Within r2SCAN meta-GGA, AcKMnO6W [R3] is found to have a volume of 13.2 Å³ per atom.
magnesium cobaltite [P4122] was studied in r2SCAN+U, where its volume equals 9.7 Å³ per atom.
B5Br3O6 [R-3c] was studied in HSE06 hybrid DFT, where its volume equals 18.9 Å³ per atom.
Within r2SCAN meta-GGA, B3NbV [Cmcm] is found to have a volume of 9.2 Å³ per atom.
Within r2SCAN+D4, ScBr2 [P-3m1] is found to have a volume of 26.6 Å³ per atom.
Within r2SCAN+rVV10, N8P4PbSn [Pc] is found to have a volume of 12.9 Å³ per atom.
Mo7Si16AsO48 [P2] was studied in r2SCAN+U, where its volume equals 11.8 Å³ per atom.
beta-InSe [P63/mmc] was studied in vdW-DF3-opt2, where its volume equals 29.7 Å³ per atom.
MnNi24O30Zn5 [C2/m] was studied in r2SCAN+U, where its volume equals 9.3 Å³ per atom.
ordered Hf0.5Zr0.5OsIrAl [P-4m2] was studied in r2SCAN meta-GGA, where its volume equals 15.5 Å³ per atom.
Hg3Sc2S6 [R-3] was studied in r2SCAN+rVV10, where its volume equals 25.7 Å³ per atom.
Bi3Pd [P-1] (spin polarization neglected) was studied in r2SCAN meta-GGA, where its volume equals 28.4 Å³ per atom.
Within r2SCAN meta-GGA, BiP9 [P21/m] is found to have a volume of 24.9 Å³ per atom.
Experimentally, LaInO3 (Pnma) has a volume of 13.97 Å³/atom (295 K, diffraction). perovskite lanthanum indium oxide was studied in r2SCAN meta-GGA, where its volume equals 14.1 Å³ per atom.
Experimentally, GeMnRh (Ima2) has a volume of 14.71 Å³/atom (diffraction). Within r2SCAN meta-GGA, GeMnRh [Pnma] is found to have a volume of 14.9 Å³ per atom.
Within r2SCAN meta-GGA, Cu4S4Si [Pnma] is found to have a volume of 16.5 Å³ per atom.